Computed values

Crystal	Space group	Theory	Remark	Result	lab value
CaO (calcia)	-	SCAN	-	unit cell dimension a 4.782 Å	a = 4.81 Å (powder, X-ray diffraction)
CdBi2S4	C2/m	r2SCAN0	-	volume per atom 25.4 Å^3/atom	-
spinel cadmium dichromium tetraoxide	-	BLYP	the highest polar mode's	TO(Γ) frequency 540 1/cm	-
Hf5Sn3	P63/mcm	vdW-DF3-opt2	-	volume per atom 21.6 Å^3/atom	volume 21.79 Å³/atom (diffraction)
monoclinic germanium monophosphide	-	HSE06+D3	-	volume per atom 19.2 Å^3/atom	volume 20.75 Å³/atom (90 K, diffraction)
sillenite-type bismuth silicon oxide	-	MS2	-	C33 129 GPa; C44 25.7 GPa; C66 25.7 GPa	C44 24.7 GPa (cubic, single crystal, 298 K)
Mg4Nb2O9	P-3c1	PBE+D3	-	unit cell dimension a 5.168 Å; unit-cell parameter c 14.014 Å	a = 5.171 Å (Nb2Mn4O9 type)
rock-salt SnTe	Fm-3m	HSE06	-	volume per atom 32.1 Å^3/atom	volume 31.11 Å³/atom (diffraction)